Computed values

## cubic VRuSi in F-43m
MACE-MPA-0 (machine-learned potential) results
longitudinal sound speed in the polycrystalline material: 6.443 km s⁻¹
aggregate shear-wave velocity VS: 3.012 km s⁻¹
Debye temperature (elastic): 401.4 K

## hexagonal YAlSe3 in P6_3/mmc
PBEsol results
E_f: -1.24 eV per atom

## HgF2 in Fm-3m, on the lattice of CdF2
HSE06@PBE results
theoretical bandgap energy: 2.95 eV

## HgSnBi2 in R3m
PET-OMat-S (machine-learned potential) results
atomic volume: 40.6 Å³ per atom

## tetragonal yttrium niobate in P-4m2
r2SCAN results
lowest q = 0 optical phonon frequency ν_opt (minus sign if imaginary): -205.5 1/cm

## TlAlAs2 in P4/mmm
r2SCAN results
remark: doubtful: it relaxed to a cell whose proportions differ from the given one's by over 8%
electronic density of states near the Fermi level (within about 0.2 eV): 0.407 states/eV per atom
mean Fermi velocity ⟨vF⟩: 8.192 10⁵ m/s

## orthorhombic nickel monosilicide in Pmmn, +2.4% (100) biaxial strain
LDA results
atomic volume: 11.1 Å³ per atom
measured: unstrained NiSi (Pnma): volume 12.09 Å³/atom (diffraction)

## ZnSc2GeO6 in I4/m, on the lattice of ZnGa2GeO6
r2SCAN+rVV10 results
average electron effective mass: 1.96 m₀